Computed values

Q: What does DFT (PBEsol) give for a (001) film of Na3PS4 (about 14 Å thick (on the ordered crystal's own axes), with Se for the outermost S)?
A: The electron affinity is 3.63 eV.

Task: estimate the WC result for a sheet of ordered MoS1.5Se0.5 (remark: doubtful).
Answer: electron affinity 4.19 eV

Q: What does rSCAN give for the point defect V_Ge× (site 2 of 2) in a sheet of GeAsSe (24-atom cell)?
A: The electron affinity is 4.50 eV.

Q: What does PBE0@PBE give for the (110) surface of rock-salt CaSe (Fm-3m) (8.3 Å film)?
A: The electron affinity is 1.80 eV.
In experiments on CaSe (Fm-3m), the electron affinity is 2.32 eV (temperature dependence of conductivity and thermionic emission).

Q: What does DFT-LDA give for a (10-10) film of AlAs (about 14 Å thick, with Sb for the outermost As)?
A: The electron affinity is 3.86 eV.

Task: estimate the revPBE result for the (100) surface of WTiO4 (Imm2) (8.0 Å film).
Answer: electron affinity 2.94 eV

Task: estimate the DFT (PBEsol) result for the (010) surface of marcasite-type OsP2 (Pnnm) (8.8 Å film).
Answer: electron affinity 5.22 eV

Task: estimate the PBEsol+D3(BJ) result for a sheet of ordered Mg0.5Zn0.5Br2.
Answer: electron affinity 3.34 eV

Q: What does r2SCAN meta-GGA give for a (11-20)-oriented surface of BeCdZnSe3 (P3m1) (4.0 Å film)?
A: The electron affinity is 3.32 eV.

Task: estimate the HSE06@PBE result for a (010)-oriented surface of Ta2O5 (Pmmn) (6.5 Å film).
Answer: electron affinity 3.04 eV
Measurements on Ta2O5 (phase not stated) find an electron affinity of 3.2 eV.

Q: What does HSE06@PBE give for a (010) film of InI (about 12 Å thick, with K for the outermost In)?
A: The electron affinity is 1.91 eV.

Task: estimate the DFT (PBEsol) result for a sheet of ordered Al0.25In0.75Se.
Answer: electron affinity 3.74 eV

Task: estimate the HSEsol result for the (11-20) surface of wurtzite InN (P63mc) (3.6 Å film).
Answer: electron affinity 4.23 eV
Experiment gives InN (P63mc) an electron affinity of 5.8 eV (approximate).

Task: estimate the DFT (PBEsol) result for a (110)-oriented surface of Ge (10.2 Å film, hydrogen-capped).
Answer: electron affinity 3.83 eV

Q: What does DFT (PBEsol) give for a (100)-oriented surface of β-NaFeO2-type ZnGeN2 (8.1 Å film)?
A: The electron affinity is 4.49 eV.

Task: estimate the r²SCAN+D3(BJ) result for a sheet of ordered Hf0.5Ti0.5S2 (P2/m) (2 layers).
Answer: electron affinity 5.70 eV

Q: What does DFT-LDA give for the (010) surface of In2Al2PAs3 (Cm) (8.2 Å film)?
A: The electron affinity is 4.28 eV.

Q: What does HSE06 hybrid DFT give for a (10-10)-oriented surface of 4H-SiC (P63mc) (10.7 Å film, hydrogen-capped)?
A: The electron affinity is 2.06 eV.

Q: What does RPBE give for a (110)-oriented surface of zincblende Si0.5Ge0.5 (4.0 Å film, hydrogen-capped)?
A: The electron affinity is 2.81 eV.

Task: estimate the HSE06@PBE result for a sheet of ordered InSe0.5S0.5 (R3m) (4 layers) (remark: doubtful).
Answer: electron affinity 4.94 eV

Task: estimate the revPBE+D3(BJ) result for a (11-20)-oriented surface of ordered In0.5Al0.5P (R3m) (9.9 Å film).
Answer: electron affinity 4.17 eV

Q: What does rev-vdW-DF2 give for a sheet of GeSb2Te4 (R3m) (1 layer) (remark: doubtful)?
A: The electron affinity is 4.94 eV.

Q: What does DFT (PBE) give for the (110) surface of SiO2 (I-4) (12.5 Å film)?
A: The electron affinity is 4.33 eV.
Experiment gives SiO2 (amorphous) an electron affinity of 0.9 eV (300 K, approximate).

Q: What does HSE06 hybrid DFT give for the point defect As_S in a sheet of ordered AlTe0.5Se0.25S0.25 (1 in 4) (remark: doubtful)?
A: The electron affinity is 4.84 eV.